Compound  Space group  System  Theory  Elastic stiffness constant C33 [GPa]  Elastic stiffness constant C44 [GPa]  Elastic stiffness constant C66 [GPa]  measured
cubic PdH (palladium monohydride)  Fm-3m, No. 225  -  AM05  246  67.0  67.0  -
zircon-type holmium vanadate  -  -  vdW-DF3-opt2  320  47.3  18.3  C33 = 310.5 GPa, C44 = 48.5 GPa, C66 = 16.1 GPa
dimanganese silicate olivine  -  -  LAK  255  50.6  42.3  -
hydroxyl topaz (Al2SiO4(OH)2)  Pnma, No. 62  -  BLYP  253  91.2  86.1  -
delta′-LiAl3  Pm-3m, No. 221  -  r2SCAN+D4  150  47.3  47.3  -
Bi4Ge3O12  I-43d  -  RPBE  78.8  34.7  34.7  C44 = 43.6 GPa (single crystal, 298 K)
rock-salt TiC  Fm-3m  -  DFT-LDA  592  179  179  C44 = 175 GPa (cubic, single crystal, 298 K)
hausmannite (manganomanganic oxide)  -  -  r2SCAN+U  169  53.8  25.3  -
orthorhombic Re2P  Pnma, No. 62  -  BEEF-vdW  496  210  175  -
spinel zinc iron oxide  Fd-3m, No. 227  -  HSE  259  101  101  C44 = 75.9 GPa (single crystal, 0 K, ultrasound velocity)
C15 CaAl2  Fd-3m, No. 227  -  HSE06+D3  135  50.2  50.2  -
Ti2AlC MAX phase  P63/mmc  -  r2SCAN+rVV10  298  121  131  -
orthorhombic Rb2CuCl4 (rubidium tetrachlorocuprate(II))  Cmce, No. 64  -  r2SCANh  29.7  14.2  5.4  -
bixbyite lutetium sesquioxide  -  -  r2SCAN+D4  250  84.0  84.0  -
C  Fd-3m  -  r2SCAN0  1174  626  626  C44 = 577.4 GPa (cubic, 298 K)
K2Mg(CO3)2  R-3m  -  revTPSS  49.3  10.8  55.2  -
bcc elemental lithium  -  -  r2SCAN+rVV10  14.4  11.1  11.1  C44 = 10.8 GPa (single crystal)
CsCl-type TmCd  -  -  r2SCAN+rVV10  92.1  54.0  54.0  -
B3 beryllium telluride  -  -  GGA-PBEsol  100  50.5  50.5  -
rhombohedral Tl3AsSe3 (thallium arsenic selenide)  R3m, No. 160  -  vdW-DF3-opt2  32.9  7.8  7.3  C33 = 37.2 GPa (acoustic velocity), C44 = 8.15 GPa (acoustic velocity)
wolframite InTaO4  P2/c  -  LAK  312  81.9  71.0  -
monoclinic InNbO4 (indium orthoniobate)  P2/c, No. 13  -  rVV10  262  65.3  53.4  -
wurtzite beryllium monoxide  P63mc, No. 186  -  SCAN  505  149  169  C33 = 494 GPa (bromellite), C44 = 153 GPa (bromellite), C66 = 167 GPa (from X-ray data)
tetragonal tungsten monoboride  -  -  AM05  626  248  279  -
diamond cubic elemental silicon  -  -  DFT-LDA  161  75.4  75.4  C33 = 166.1 GPa (single crystal, sample axes, axes 1 and 2 not cube axes, laser ultrasonics group velocity), C44 = 80 GPa (single crystal, 300 K)
rocksalt samarium(II) sulfide  -  4f in valence  PBE0  122  27.0  27.0  C44 = 25 GPa (cubic)
cubic Sc2O3  Ia-3  -  r²SCAN  288  92.5  92.5  -
tetragonal dimolybdenum nitride  -  -  vdW-DF2  320  22.6  128  -
wurtzite aluminium nitride  P63mc, No. 186  -  r2SCAN+D4  386  124  136  C33 = 395 GPa (hexagonal, single crystal, 298 K), C44 = 118 GPa, C66 = 131 GPa (single crystal, ultrasonic pulse-echo)
skutterudite cobalt triarsenide  -  -  revTPSS  266  82.1  82.1  -
NaMgF3  Pnma  -  r2SCAN0  134  43.5  50.3  -
monoclinic MnB4 (manganese tetraboride)  P21/c, No. 14  -  vdW-DF-cx  539  237  233  -